First-principles data

Mo4WRu3 in P4/mmm
functional: DFT (r2SCAN)
DOS within ~0.2 eV of EF: 1.164 states/eV per atom

Zr4CoNi in I422
functional: hybrid DFT (HSE06)
average volume per atom: 18 Å^3/atom

ordered MgSi0.5Ge0.5O3 in C2/m, monoclinic
functional: rigid-ion Morse (force field)
average volume per atom: 9 Å^3/atom

AlInZn3 in P63mc, hexagonal
functional: HSEsol
remark: doubtful: the k-mesh, or the interpolation on it, may be too coarse
DOS within ~0.2 eV of EF: 0.279 states/eV per atom

CaCu2Al3 in P6/mmm
functional: PET-OMAD-S (machine-learned potential)
C44: 58.82 GPa
νH: 0.224
vL (polycrystal): 6.102 km s⁻¹
polycrystalline transverse sound velocity: 3.637 km s⁻¹
Debye temperature ΘD from the average sound velocity: 468.6 K

RhCo2Fe in I-4m2, tetragonal, at 4 GPa
functional: DFT (r2SCAN)
average volume per atom: 12 Å^3/atom

Ge2N2O in Cmc21, +2% uniaxial strain along [010], other dimensions held
functional: hybrid DFT (HSE06)
computed direct band gap: 4.423 eV

Mg3K2GeP4 in C222, orthorhombic
functional: DFT (r2SCAN)
E_form: -0.6 eV atom⁻¹

rock-salt CdO, +1.6% biaxial strain in the (001) plane
functional: rev-vdW-DF2
remark: without LO-TO splitting
highest optical phonon frequency at Γ: 293 1/cm
experimental value: unstrained CdO (rocksalt, Fm-3m): highest zone-centre phonon 262 cm⁻¹ (infrared measurements)

Ba2N2F in C2/c, monoclinic, -1% biaxial strain in the (001) plane
functional: DFT-PBEsol
lowest zone-center optical phonon frequency (negative if imaginary): 68.70 1/cm

CdNi2Ca in R-3m, rhombohedral, on the lattice of BaNi2Cd
functional: MACE-MPA-0 (machine-learned potential)
lowest zone-center optical phonon frequency (negative if imaginary): 52.32 1/cm

In2Au2Lu in I4/mmm, tetragonal
functional: DFT-PBEsol
remark: doubtful: the cell is unstable against strain in DFT
C11: 84.70 GPa
C12: 128.1 GPa
C13: 71.07 GPa
C33: 171.5 GPa
C44: 9.44 GPa

ordered LaSn0.25Ge0.75 in Cm, monoclinic
functional: DFT (r2SCAN)
DOS within ~0.4 eV of EF: 0.730 states/eV per atom
maximum zone-centre phonon frequency ω_max of the modelled cell: 166.5 1/cm
ΔH_mix relative to LaSn (Cmcm) and LaGe (Cmcm): 21.47 meV atom⁻¹

TaMo3Au2 in Amm2
functional: vdW-DF-cx
DOS within ~0.2 eV of EF: 0.738 states/eV per atom

Ga2CuSc in R-3m, rhombohedral
functional: MS2
remark: doubtful: it includes the strain energy of another functional's geometry
E_form: -0.4 eV atom⁻¹

Al3AsSb2 in P3m1, trigonal, -2.4% biaxial strain in the (0001) plane
functional: MS0
average volume per atom: 27 Å^3/atom